Simulation summary

According to WC, Ge$_{2}$C$_{3}$ in R3m (pressurized to 2 GPa) has a volume of 11.0 Å³ per atom. According to r2SCAN+D3(BJ), monoclinic ferrocene (C$_{10}$H$_{10}$Fe) (pressurized to 2 GPa) has a volume of 7.9 Å³ per atom. According to Stillinger-Weber (force field), ordered Hg$_{0.75}$Zn$_{0.25}$S in P-43m (P-42m ordering) has a volume of 23.8 Å³ per atom. According to DFT-r2SCAN, PdAg$_{3}$Au$_{3}$In$_{5}$ in P3m1 has a volume of 21.7 Å³ per atom. According to BEEF-vdW, Mg3HgZn4Se8 in P3m1 has a volume of 26.2 Å³ per atom. At the PET-MAD-S 1.6+D3(BJ) (machine-learned potential) level, Hg2Mg5S4Se3 in R3m (+4.5% biaxial strain in the (11-20) plane) shows a volume of 26.0 Å³ per atom. According to DFT-PBEsol, BiOF in R-3m (at 3 GPa) has a volume of 14.8 Å³ per atom. In the lab, BiOF (P4/nmm) at ambient pressure shows a volume of 14.57 Å³/atom (diffraction). According to rev-vdW-DF2, Zr$_{2}$SnSSe$_{5}$ in Cm (biaxial ε$_{∥}$ = +1.6%, (001) plane) has a volume of 25.8 Å³ per atom. According to DFT (LDA), SnC2N2Te2 in P-1 has a volume of 22.1 Å³ per atom. According to DFT-r2SCAN, Ca$_{2}$CPNIBr in Pm has a volume of 27.0 Å³ per atom. At the rSCAN level, MgRhCo$_{2}$C in P4/mmm (remark: doubtful) shows a volume of 11.6 Å³ per atom. At the SevenNet-l3i5 (machine-learned potential) level, La2PdAgO6 in R-3 shows a volume of 14.1 Å³ per atom. According to DFT-HSE06, Ta$_{4}$Ti$_{3}$ in P6/mmm has a volume of 17.8 Å³ per atom. At the DFT-r2SCAN level, La2Y4Li5Cu in I4/mmm shows a volume of 25.9 Å³ per atom. At the PET-OMAD-S (machine-learned potential) level, MgAg2SnS4 in P-42m shows a volume of 23.2 Å³ per atom. According to PBEsol+U, ZrNi$_{4}$In in F-43m has a volume of 13.3 Å³ per atom. At the DFT-HSE06 level, KAgO2 in Pmmm (-1% biaxial strain in the (001) plane) shows a volume of 15.8 Å³ per atom. According to DFT-HSE06, Ni4In3Sn3Sb2 in R3m has a volume of 19.8 Å³ per atom. At the DFT-r2SCAN level, V$_{4}$Re in I4/m shows a volume of 13.5 Å³ per atom. At the DFT-PBEsol level, SnSi$_{6}$C$_{2}$Ge$_{5}$ in R3m shows a volume of 18.8 Å³ per atom. According to DFT-r2SCAN, BiNi$_{2}$F$_{9}$ in P321 has a volume of 12.8 Å³ per atom. According to DFT-PBEsol, hP12-WB2 in P63/mmc has a volume of 9.1 Å³ per atom. When WB2 (P63/mmc) is measured, the volume is 8.91 Å³/atom (diffraction). According to DFT-r2SCAN, CdSnBi$_{2}$ in Fm-3m (pressurized to 1.5 GPa) has a volume of 27.9 Å³ per atom. At the DFT (LDA) level, BiPOS$_{2}$ in P4/nmm (pressurized to 3 GPa) shows a volume of 16.9 Å³ per atom.